Crystal  Symmetry  Case  Method  Remark  Result  experiment
GeSi₇  R3, rhombohedral  -  DFT-PBE  -  N(E) within ~0.4 eV of EF 0.119 states/eV per atom  -
Al₂CuCo  P4/mmm, tetragonal  -  DFT-PBEsol  -  incompressibility 158 GPa  -
Hf3WAl2C2  P3m1  B substituting for C (next to 3 Hf and 3 W), 1 in 8  DFT-PBE  -  N(E) within ~0.4 eV of EF 0.348 states/eV per atom  -
face-centered cubic platinum  -  neutral interstitial hydrogen atom (Hᵢ), 27-atom cell, μi = μi(pure element)  MS2  doubtful: it includes the strain energy of another functional's geometry  energy of formation 0.7 eV  -
antifluorite K2Se  Fm-3m  neutral Cu interstitial, 24-atom cell, Se-rich  PET-MAD-S 1.6+D3(BJ) (machine-learned potential)  -  energy of formation 2.3 eV  -
rutile hafnia  -  (001) slab, 6.4 Å thick film  HSEsol  -  calculated band-gap energy 5.7 eV  bulk HfO2 (phase not stated): band gap = 5.8 eV (approximate)
InGaPAs  P3m1  (11-20) surface, 6.2 Å film  HSE06@PBE  -  CBM depth below vacuum 4.1 eV  -
Al₃InN₄  Cm, monoclinic  (010) slab, 8.0 Å thick film  PET-OMAD-S (machine-learned potential)  -  E_surf 1.9 J/m²  -
phosphorus (P)  -  zinc at a substitutional site (Zn_P) in a sheet, 1 of 32 replaced  DFT-PBEsol  -  workfunction 5.6 eV  -
Hg₄Pt  Im3̄m, cubic  neutral interstitial hydrogen atom (Hᵢ), supercell of 25 atoms, under mercury-rich conditions  TPSS  doubtful: it includes the strain energy of another functional's geometry  energy of formation 0.8 eV  -
cesium triiodide (CsI₃)  Pnma, orthorhombic  (001) slab, 15.1 Å thick film  DFT (r2SCAN)  -  calculated band-gap energy 2.2 eV  bulk CsI3 (Pnma): band gap = 1.79 eV (single crystal)
W3Mo  Cmmm  (010) surface, 6.7 Å film  DFT-PBE  -  N(E) within ~0.2 eV of EF 0.864 states/eV per atom  -
diamond (carbon)  -  (111) slab, film thickness: 16.5 Å, termination: H  HSE06@PBE  -  calculated band-gap energy 3.3 eV  bulk C (diamond, Fd-3m): band gap = 5.6 eV (300 K)
SRO (SrRuO₃)  Imma, orthorhombic  fluorine-on-oxygen substitution (F_O) (5-fold site), 1 of 18 replaced  DFT (r2SCAN)  -  N(E) within ~0.4 eV of EF 0.303 states/eV per atom; spin polarization ratio near the Fermi energy -85.18 %; net spin magnetic moment per cell 11 μ_B; largest atomic spin magnetic moment 1.109 μ_B  -
Al3Ta3N8  Pm  neutral Al vacancy (site 3 of 3), 42-atom cell  DFT-PBE  -  net spin magnetic moment per cell 3 μ_B; largest atomic spin magnetic moment 0.483 μ_B  -
W₄SeS₇  -  neutral sulfur vacancy (V_S) (site 1 of 3) in a sheet, 36-atom host supercell  DFT (r2SCAN)  -  calculated largest energy gap near the Fermi level 1.347 eV; calculated gap between the highest occupied and lowest unoccupied levels 1.347 eV  -